Experiment gives AgZn (Pm-3m) a C11 of 101.9 GPa (ultrasonic pulse-echo data of Matsuo 1980). According to r²SCAN, B2 AgZn has a density of states within about 0.2 eV of the Fermi level of 0.230 states/eV per atom, a mean Fermi velocity of 15.68 10⁵ m/s, a shear modulus (Hill average) of 24.69 GPa, a Young's modulus (Hill average) of 68.89 GPa, an elastic constant C11 of 115.2 GPa and an elastic constant C12 of 106.2 GPa.